According to LDA, cadmium monoxide in Fm-3m (-2% (001) biaxial strain) has a cell volume per atom of 12.5 Å^3/atom. Measurements on unstrained CdO (Fm-3m) find a volume of 12.94 Å³/atom (diffraction).
According to BEEF-vdW, Ge$_2$MnSe$_4$ in C2/m (moments aligned ↑↑↓) has a total magnetic moment per atom of 0.10 μB per atom.